Calculated properties

With DFT (PBEsol), we obtain for BeZnB in F-43m a formation enthalpy of 0.26 eV atom⁻¹.
Calculations on CsZnSbBr6 in P312, #149 with DFT-LDA (remark: doubtful: it includes the strain energy of another functional's geometry) yield a formation enthalpy of -1.21 eV atom⁻¹.
Calculations on Sb2S2Se in R-3m with rVV10 yield a formation enthalpy of -0.30 eV atom⁻¹.
With hybrid DFT (HSE06), we obtain for PbZn3TeSSe2 in Cm, #8 a formation enthalpy of -0.64 eV atom⁻¹.
Calculations on Hf6N2O in P-31m, #162 with DFT (r2SCAN) (remark: doubtful: two programs disagree under PBEsol) yield a formation enthalpy of -1.53 eV atom⁻¹.
Calculations on Hf2Ta3Rh in R-3m, #166 with hybrid DFT (HSE06) (remark: doubtful: it includes the strain energy of another functional's geometry) yield a formation enthalpy of -0.36 eV atom⁻¹.
Calculations on LaIrGa3 in I4mm, #107 with DFT-LDA yield a formation enthalpy of -0.68 eV atom⁻¹.
Calculations on CuAgIn2S2Se2 in P1, #1 with WC (remark: doubtful: it includes the strain energy of another functional's geometry) yield a formation enthalpy of -0.42 eV atom⁻¹.
With revTPSS, we obtain for Ca2Pd3Ga in R-3m (remark: doubtful: it includes the strain energy of another functional's geometry) a formation enthalpy of -0.74 eV atom⁻¹.
Calculations on In5As3O3 in Pmm2 with SevenNet-l3i5 (machine-learned potential) yield a formation enthalpy of -0.61 eV atom⁻¹.
Calculations on Hg3S2Se in P63mc, #186 with hybrid DFT (HSE06) (remark: doubtful: it includes the strain energy of another functional's geometry) yield a formation enthalpy of -0.26 eV atom⁻¹.
With vdW-DF, we obtain for K2NaBr3 in Immm, #71 a formation enthalpy of -2.19 eV atom⁻¹.
With optB88-vdW, we obtain for Ti4AsN2S in P-6m2 a formation enthalpy of -1.61 eV atom⁻¹.
Measurements on MoTe2 (P21/m) find a formation enthalpy of -84 kJ/mol (powder, 298.15 K, quoted from O'Hare and Hope). With rVV10, we obtain for 1T-MoTe2 in P-3m1 a formation enthalpy of -0.01 eV atom⁻¹.
Calculations on La3Sb2Se in P-3m1, #164 with SCAN yield a formation enthalpy of -1.70 eV atom⁻¹.
Calculations on Ca3La3As2PS3 in Cm, #8 with hybrid DFT (HSE06) yield a formation enthalpy of -1.98 eV atom⁻¹.